Be₃TeSe₂ (space group P6₁)
functional: a search for surface states (r2SCAN+rVV10)
remark: may differ on a face or cut of like energy
calculated total in-gap energy width of surface states: 0.27 eV
calculated extension of filled surface states into the gap from the valence band edge: 0.00 eV
calculated in-gap extent of unoccupied surface states below the bulk CBM: 0.27 eV

Cu3Al2W2O12 (space group Pn-3)
functional: r2SCAN+U
ρ_calc: 6.97 g/cm3

AgZn₂AlTe₄ (space group P-42m), (110)-oriented surface
functional: r2SCAN+rVV10
surface formation energy: 0.42 J/m^2

ordered Hf₀.₄Zr₀.₆Ge (space group I4/mmm)
functional: r2SCAN meta-GGA
incompressibility: 118 GPa

NbMo₃B₅ (space group Cmcm)
functional: revTPSS
mean atomic volume: 9.8 Å3/atom

Sr₂TaN₃ (space group C2/c)
functional: r2SCAN+rVV10
total magnetic moment per atom: 0.00 μB/atom

TlCu₂AsSe₄ (space group I-42m)
functional: a learned potential, on a structure that the potential relaxed and DFT didn't
MLIP-relaxed volume (no DFT relaxation): 23.43 Å3/atom
ΔEf with both energy and relaxation from an ML potential instead of DFT: -0.164 eV atom⁻¹
energy relative to competing phases from a machine-learning potential, on a geometry optimized with the potential but not with DFT: 78 meV atom⁻¹

NaCrF₆ (space group P4₂/mcm)
functional: r2SCAN+U+rVV10
calculated electronic band gap: 0.93 eV

ScV₃O₉ (space group P-1), (100)-oriented surface, on: anion
functional: r2SCAN+U
H adsorption energy at an anion site: -0.96 eV

Pb7SnTe8 (space group Fm-3m), neutral Te vacancy, Te-rich
functional: r2SCAN+rVV10
energy of formation: 2.34 eV

Ta13W6Pb (space group Cmcm)
functional: r2SCAN+rVV10
mean atomic volume: 17.8 Å3/atom

K₂BiPaO₆ (space group Fm-3m), neutral O vacancy, O-rich
functional: DFT (PBEsol)
energy of formation: 2.10 eV

RbHf₄N₅ (space group P6₃mc)
functional: r2SCAN meta-GGA
enthalpy of formation: -1.69 eV atom⁻¹

ordered Cd₀.₇₅Zn₀.₂₅O (space group Pmn2₁)
functional: r2SCAN meta-GGA
shear modulus G: 44 GPa
elastic modulus (E): 118 GPa

CdSe₂ (space group P-42₁m)
functional: r2SCAN+rVV10
incompressibility: 34 GPa

La₂(CO₃)₃ (space group R-3c)
functional: HSE06 hybrid DFT
enthalpy of formation: -2.34 eV atom⁻¹
experimental value: La2(CO3)3 (phase not stated): formation enthalpy = -750.9 kcal/mol (298 K)

MgO (space group P-6m2)
functional: r2SCAN meta-GGA
mean atomic volume: 9.4 Å3/atom
experimental value: MgO (Fm-3m): volume = 9.35 Å³/atom (300 K, diffraction)

SnSi9 (space group P2/c), (10-2) surface
functional: r2SCAN meta-GGA
surface formation energy: 1.35 J/m^2

NbMnCo (space group Imma), (101)-oriented surface
functional: r2SCAN meta-GGA
surface formation energy: 2.63 J/m^2

L12 ZrAl3 (space group Pm-3m), (221) surface
functional: r2SCAN meta-GGA
work function φ: 4.16 eV
experimental value: ZrAl3 (phase not stated): work function = 3.31 eV (1400 K, approximate)

Sr₅Ti₇O₁₉ (space group Pmma)
functional: r2SCAN+U
mean atomic volume: 11.8 Å3/atom

zinc-blende CoSe
functional: r2SCAN+rVV10
max. atomic moment: 2.21 μ_B
saturation magnetisation μ_0M_s: 0.00 T
energy by which FM order is favored over the best competing order: -204.5 meV per magnetic atom

Rb2BeSiO4 (space group P63mc), (10-10) surface, another cut
functional: r2SCAN meta-GGA
remark: may be polar
surface formation energy: 1.15 J/m^2

LiCd8Be6AlTe16 (space group P-4), Sb on Te's site
functional: r2SCAN+rVV10, against HSE06's band edges
acceptor transition level relative to the valence band maximum: 0.77 eV
deepest defect level measured from the nearest band edge: 0.77 eV
acceptor-related emission peak energy: 1.30 eV
classical capture barrier: 1.74 eV